Calculated properties

At the WC level, Li3Cu (space group Fm-3m) (remark: without LO-TO splitting) shows a highest-frequency Γ mode without LO–TO splitting of 381 cm⁻¹. At the r²SCAN level, Ba10CaLa (space group I4/mmm) (+2% biaxial strain in the (100) plane) (remark: without LO-TO splitting) shows a highest-frequency Γ mode without LO–TO splitting of 109 cm⁻¹. According to GGA-PBEsol, Sc2IrAg (space group Fm-3m) (remark: without LO-TO splitting) has a highest-frequency Γ mode without LO–TO splitting of 256 cm⁻¹. At the PET-MAD-S 1.6 (machine-learned potential) level, tetragonal CsRbCa₂As₂ (space group P4mm) (remark: without LO-TO splitting) shows a highest-frequency Γ mode without LO–TO splitting of 222 cm⁻¹. At the PET-OMat-S (machine-learned potential) level, orthorhombic ScIrGa₂ (space group Cmcm) (remark: without LO-TO splitting) shows a highest-frequency Γ mode without LO–TO splitting of 222 cm⁻¹. At the HSE level, monoclinic Sr₂Ca₂Mg₂AsP₃ (space group Cm) (remark: without LO-TO splitting) shows a highest-frequency Γ mode without LO–TO splitting of 344 cm⁻¹. At the SevenNet-l3i5 (machine-learned potential) level, tetragonal ZrGeSb (space group P4/nmm) (remark: without LO-TO splitting) shows a highest-frequency Γ mode without LO–TO splitting of 172 cm⁻¹. At the HSE06+D3(BJ) level, monoclinic Hf₃S₄Te₂ (space group C2/m) (remark: without LO-TO splitting) shows a highest-frequency Γ mode without LO–TO splitting of 336 cm⁻¹. At the GGA-PBEsol level, hexagonal iron germanide (space group P6/mmm) (+1.5% (101̄0) biaxial strain) (remark: without LO-TO splitting) shows a highest-frequency Γ mode without LO–TO splitting of 336 cm⁻¹. In experiments on unstrained FeGe (cubic B20, P213), the highest zone-centre phonon is 290 cm⁻¹ (single crystal, far-infrared reflectivity). At the HISS level, orthorhombic Zr₄RuCu (space group Cmmm) (remark: without LO-TO splitting) shows a highest-frequency Γ mode without LO–TO splitting of 246 cm⁻¹. At the GGA-PBEsol level, trigonal Ca₂H₂O₂ClBr (space group P3m1) (at the lattice parameters of Pb₂H₂O₂ClBr) (remark: without LO-TO splitting) shows a highest-frequency Γ mode without LO–TO splitting of 3603 cm⁻¹. According to HSE03, trigonal Rh₂In₃ (space group P3̄m1) (under 4 GPa pressure) (remark: without LO-TO splitting) has a highest-frequency Γ mode without LO–TO splitting of 208 cm⁻¹. At the GGA-PBEsol level, HfSn2GeO8 (space group Cmm2) (remark: without LO-TO splitting) shows a highest-frequency Γ mode without LO–TO splitting of 770 cm⁻¹. According to GGA-PBEsol, cubic CeAg₂Cd (space group Fm3̄m) (remark: without LO-TO splitting) has a highest-frequency Γ mode without LO–TO splitting of 139 cm⁻¹. According to HSE, tetragonal Ni₂CuGa (space group I4/mmm) (remark: without LO-TO splitting) has a highest-frequency Γ mode without LO–TO splitting of 266 cm⁻¹. At the GGA-PBEsol level, tetragonal TaNbNi₄Al₆ (space group I4/mmm) (remark: without LO-TO splitting) shows a highest-frequency Γ mode without LO–TO splitting of 362 cm⁻¹. According to r²SCAN, W2AuPd3 (space group Pmm2) (+0.8% uniaxial strain along [001]) (remark: without LO-TO splitting) has a highest-frequency Γ mode without LO–TO splitting of 211 cm⁻¹. At the HSE12 level, tetragonal ScTiPtGa (space group P4mm) (remark: without LO-TO splitting) shows a highest-frequency Γ mode without LO–TO splitting of 272 cm⁻¹. At the GGA-PBEsol level, HgTaPd (space group P4/nmm) (on the lattice of HgHfPd) (remark: without LO-TO splitting) shows a highest-frequency Γ mode without LO–TO splitting of 161 cm⁻¹. According to PET-OMat-S+D3(BJ) (machine-learned potential), hexagonal BCl₃ (boron trichloride) (space group P6₃/m) (under 1 GPa pressure) (remark: without LO-TO splitting) has a highest-frequency Γ mode without LO–TO splitting of 922 cm⁻¹. According to LDA, tetragonal MgZr₂Sn (space group P4/mmm) (remark: without LO-TO splitting) has a highest-frequency Γ mode without LO–TO splitting of 274 cm⁻¹. At the SevenNet-l3i5 (machine-learned potential) level, tetragonal Sc₅Co₄Ni (space group P4/mmm) (remark: without LO-TO splitting) shows a highest-frequency Γ mode without LO–TO splitting of 292 cm⁻¹. At the vdW-DF-cx level, trigonal Sn₂SSeTe₂ (space group P3m1) (remark: without LO-TO splitting) shows a highest-frequency Γ mode without LO–TO splitting of 247 cm⁻¹. According to r2SCAN+D3(BJ), cubic NSe₂ (space group Im3̄) (remark: without LO-TO splitting) has a highest-frequency Γ mode without LO–TO splitting of 1032 cm⁻¹. According to PET-OMat-S (machine-learned potential), rhombohedral RhMn (space group R3̄m) (remark: not the ground state; without LO-TO splitting) has a highest-frequency Γ mode without LO–TO splitting of 202 cm⁻¹. According to r²SCAN, rhombohedral InGaNAs (space group R3m) (-3% (0001) biaxial strain) (remark: without LO-TO splitting) has a highest-frequency Γ mode without LO–TO splitting of 573 cm⁻¹. At the SevenNet-l3i5 (machine-learned potential) level, NaMg4SbBi2 (space group P4/mmm) (remark: without LO-TO splitting) shows a highest-frequency Γ mode without LO–TO splitting of 208 cm⁻¹. At the HSE06+D3 level, SO2Cl2 (space group Fdd2) (at 2 GPa) (remark: doubtful: it relaxed to a cell whose proportions differ from the given one's by over 8%; without LO-TO splitting) shows a highest-frequency Γ mode without LO–TO splitting of 1423 cm⁻¹. According to r²SCAN, Mg8SeSTe6 (space group Pm) (+2% uniaxial strain along [010]) (remark: without LO-TO splitting) has a highest-frequency Γ mode without LO–TO splitting of 311 cm⁻¹. At the r²SCAN level, CsNbI6 (space group R-3m) (remark: without LO-TO splitting) shows a highest-frequency Γ mode without LO–TO splitting of 180 cm⁻¹. According to r²SCAN, Mg2SeTe (space group I-42d) (+2.4% biaxial strain in the (001) plane) (remark: without LO-TO splitting) has a highest-frequency Γ mode without LO–TO splitting of 292 cm⁻¹. At the GGA-PBEsol level, monoclinic Mg₆TeS₄Se (space group Cm) (remark: without LO-TO splitting) shows a highest-frequency Γ mode without LO–TO splitting of 350 cm⁻¹.